Computed values

Within MEAM (force field), Fe6Co5Ni [Pmmm] (remark: without LO-TO splitting) is found to have a highest optical phonon frequency at Γ of 302 cm^-1.
SnInZn3Ag3 [Pm] was studied in SevenNet-0 (machine-learned potential) (remark: without LO-TO splitting), where its highest optical phonon frequency at Γ equals 173 cm^-1.
PbIn4I6 [Pbam] was studied in MACE-MPA-0 (machine-learned potential) (remark: without LO-TO splitting), where its highest optical phonon frequency at Γ equals 117 cm^-1.
wurtzite AlP [P63mc] (-3.6% biaxial strain in the (11-20) plane) was studied in DFT-r2SCAN (remark: without LO-TO splitting), where its highest optical phonon frequency at Γ equals 462 cm^-1.
Sb2Te3 [R-3m] (-0.75% [11-20] uniaxial strain) was studied in PBE+D3(BJ) (remark: without LO-TO splitting), where its highest optical phonon frequency at Γ equals 169 cm^-1. Experiment gives unstrained Sb2Te3 (R-3m) a highest zone-centre phonon of 166.4 cm⁻¹ (Raman).
Within PET-OMAD-S+D3(BJ) (machine-learned potential), 2H-WSe2 (P = 1.5 GPa) (remark: without LO-TO splitting) is found to have a highest optical phonon frequency at Γ of 316 cm^-1. As measured, WSe2 (P63/mmc) at ambient pressure has a highest zone-centre phonon of 310 cm⁻¹ (resonant Raman scattering).
Within GFN1-xTB (tight binding), zinc-blende BP [F-43m] (biaxially strained by +1.5% in the (001) plane) (remark: without LO-TO splitting) is found to have a highest optical phonon frequency at Γ of 767 cm^-1. Measurements on unstrained BP (zinc blende, F-43m) find a highest zone-centre phonon of 794 cm⁻¹ (300 K, Raman scattering).
A sheet of BO2N (-1% uniaxial strain in its plane, at right angles to a shortest lattice vector) was studied in SevenNet-0 (machine-learned potential) (remark: without LO-TO splitting), where its highest optical phonon frequency at Γ equals 1049 cm^-1.
Within SevenNet-0 (machine-learned potential), PtCrAs [P-62m] (remark: without LO-TO splitting) is found to have a highest optical phonon frequency at Γ of 229 cm^-1.
Within SevenNet-0 (machine-learned potential), KIrIn [F-43m] (remark: without LO-TO splitting) is found to have a highest optical phonon frequency at Γ of 169 cm^-1.
Within DFT-PBEsol, LiSbS2 [P-3m1] (remark: without LO-TO splitting) is found to have a highest optical phonon frequency at Γ of 324 cm^-1.
Within PET-OMat-S (machine-learned potential), Ge3Si [P3m1] (+2.25% shear deformation between [0001] and [11-20]) (remark: without LO-TO splitting) is found to have a highest optical phonon frequency at Γ of 381 cm^-1.
Within DFT-PBEsol, CsN2 [I4/mmm] (on the lattice of CsO2) (remark: without LO-TO splitting) is found to have a highest optical phonon frequency at Γ of 1984 cm^-1.
Within rSCAN, rock-salt PbSe [Fm-3m] (remark: without LO-TO splitting) is found to have a highest optical phonon frequency at Γ of 28 cm^-1. When it is measured, the zone-centre TO phonon is 5.4 meV (far-infrared reflection).
NbTaLi2S6 [R3] (biaxially strained by -1% in the (0001) plane) was studied in DFT-PBE (remark: without LO-TO splitting), where its highest optical phonon frequency at Γ equals 444 cm^-1.
Within rigid-ion Morse (force field), theta-Al2O3 [C2/m] (+2.25% shear strain between [001] and [010]) (remark: without LO-TO splitting) is found to have a highest optical phonon frequency at Γ of 933 cm^-1. In the lab, unstrained Al2O3 (corundum, R-3c) shows a highest zone-centre phonon of 751 cm⁻¹ (ceramic, Raman backscattering).
Within PET-OMAD-S (machine-learned potential), ZnLaPO [P4/nmm] (+1% (100) biaxial strain, out-of-plane dimension fixed) (remark: without LO-TO splitting) is found to have a highest optical phonon frequency at Γ of 398 cm^-1.
Within optB88-vdW, bulk Janus 3R-MoSSe (biaxially strained by -1% in the (0001) plane) (remark: without LO-TO splitting) is found to have a highest optical phonon frequency at Γ of 424 cm^-1. In experiments on MoSSe (Janus 2H-type monolayer, P3m1), the highest zone-centre phonon is 441 cm⁻¹ (monolayer, 298 K, Raman).
ZnTe [P63mc] was studied in DFT-PBE (remark: without LO-TO splitting), where its highest optical phonon frequency at Γ equals 200 cm^-1. In the lab, ZnTe (zinc blende, F-43m) shows a highest zone-centre phonon of 177 cm⁻¹ (single crystal, 300 K, off-resonance Raman).
beta-GaSe [P63/mmc] (at 1 GPa) was studied in PET-OMAD-S+D3(BJ) (machine-learned potential) (remark: without LO-TO splitting), where its highest optical phonon frequency at Γ equals 313 cm^-1. In the lab, GaSe (hexagonal layered (beta), P63/mmc) at ambient pressure shows a highest zone-centre phonon of 306.4 cm⁻¹ (single crystal, Raman scattering).
SnGeS4 [P-421m] was studied in MACE-MPA-0+D3(BJ) (machine-learned potential) (remark: without LO-TO splitting), where its highest optical phonon frequency at Γ equals 346 cm^-1.
Within DFT-PBE, tetragonal BaC2 [I4/mmm] (remark: without LO-TO splitting) is found to have a highest optical phonon frequency at Γ of 1845 cm^-1. Experiment gives BaC2 (I4/mmm) a highest zone-centre phonon of 1833 cm⁻¹ (Raman).
SnMg2SiO6 [R3] was studied in DFT-PBEsol (remark: without LO-TO splitting), where its highest optical phonon frequency at Γ equals 691 cm^-1.
Within MACE-MPA-0+D3(BJ) (machine-learned potential), Pb2HfTiO6 [P4mm] (remark: without LO-TO splitting) is found to have a highest optical phonon frequency at Γ of 738 cm^-1.
Within SevenNet-0 (machine-learned potential), SnCSi2O8 [C2] (remark: without LO-TO splitting) is found to have a highest optical phonon frequency at Γ of 1125 cm^-1.
Within PET-MAD-S 1.6 (machine-learned potential), TaSiC2 [P3m1] (remark: without LO-TO splitting) is found to have a highest optical phonon frequency at Γ of 836 cm^-1.
Lu2Ga2AlN5 [I4mm] was studied in MACE-MPA-0 (machine-learned potential) (remark: without LO-TO splitting), where its highest optical phonon frequency at Γ equals 802 cm^-1.
Ru3Sb [Pm-3m] was studied in DFT-PBE (remark: without LO-TO splitting), where its highest optical phonon frequency at Γ equals 205 cm^-1.
B2AsSb [P-4m2] (+2% biaxial strain in the (001) plane) was studied in MACE-MPA-0+D3(BJ) (machine-learned potential) (remark: without LO-TO splitting), where its highest optical phonon frequency at Γ equals 495 cm^-1.
Within DFT-r2SCAN, Ti2SrBaO6 [Amm2] (biaxially strained by +2.4% in the (001) plane) (remark: without LO-TO splitting) is found to have a highest optical phonon frequency at Γ of 654 cm^-1.
An ultrathin sheet of GeSb2Te4 was studied in WC (remark: without LO-TO splitting), where its highest optical phonon frequency at Γ equals 178 cm^-1.
Within SevenNet-l3i5 (machine-learned potential), NbAs2 [I4/mmm] (remark: doubtful: it relaxed to a cell whose proportions differ from the given one's by over 8%; without LO-TO splitting) is found to have a highest optical phonon frequency at Γ of 219 cm^-1. Measurements on NbAs2 (monoclinic, C2/m) find a highest zone-centre phonon of 300 cm⁻¹ (single crystal, 10 K, polarized Raman scattering).